{"formula": "zirconium zinc antimonide ZrZnSb2", "sg": "#38", "xc": "HSE", "theoretical electronic band gap [eV]": 0.00}
{"formula": "Rb2H2Te", "sg": "#15", "case": "ε_biax = +0.8% in the (100) plane", "xc": "DD-RSH-CAM", "theoretical electronic band gap [eV]": 5.00}
{"formula": "CaAgGa3", "sg": "I-4m2", "case": "on the lattice of CaMgGa3", "xc": "GGA-PBEsol", "theoretical electronic band gap [eV]": 0.00}
{"formula": "B5N2P2As", "sg": "#44", "xc": "GGA-PBEsol", "theoretical electronic band gap [eV]": 0.64}
{"formula": "HfRhPdAg", "sg": "Pmmm", "xc": "r²SCAN", "theoretical electronic band gap [eV]": 0.00}
{"formula": "ordered Rb0.8Li0.2I", "sg": "#166", "xc": "HSE", "theoretical electronic band gap [eV]": 4.62}
{"formula": "post-perovskite calcium stannate", "xc": "HSE", "theoretical electronic band gap [eV]": 4.33, "experiment": "CaSnO3 (Pnma): optical gap 4.44 eV (at an unstated temperature)"}
{"formula": "HfNbSi2C4", "sg": "#156", "xc": "rMS-RPBEl", "theoretical electronic band gap [eV]": 0.00}
{"formula": "GaB4As3PSb", "sg": "#1", "xc": "r²SCAN", "theoretical electronic band gap [eV]": 1.11}
{"formula": "ZnSiO3 (zinc metasilicate)", "sg": "#72", "xc": "HSE12s", "theoretical electronic band gap [eV]": 5.79}
{"formula": "Pb2Mn2S3Te", "sg": "Pm", "xc": "HSEsol", "theoretical electronic band gap [eV]": 1.81}
{"formula": "CuAlSe2", "sg": "P42/m", "xc": "LDA", "theoretical electronic band gap [eV]": 2.10, "experiment": "CuAlSe2 (I-42d): band gap 2.6 eV"}
{"formula": "ordered Cd0.5Hg0.5S", "sg": "#160", "xc": "HSE", "theoretical electronic band gap [eV]": 1.04}
{"formula": "Ga3P2Sb", "sg": "I-4m2", "case": "at 1.5 GPa", "xc": "HSE", "theoretical electronic band gap [eV]": 1.33, "experiment": "Ga3P2Sb (alloy, F-43m): band gap 1.65 eV (film)"}
{"formula": "MgZn5S4Se2", "sg": "#156", "case": "ε_biax = -1% in the (0001) plane", "xc": "DD-PBE0", "theoretical electronic band gap [eV]": 2.97}
{"formula": "PbZn3S2Se2", "sg": "Pm", "case": "on the lattice of HgZn3S2Se2", "xc": "HSE", "theoretical electronic band gap [eV]": 1.39}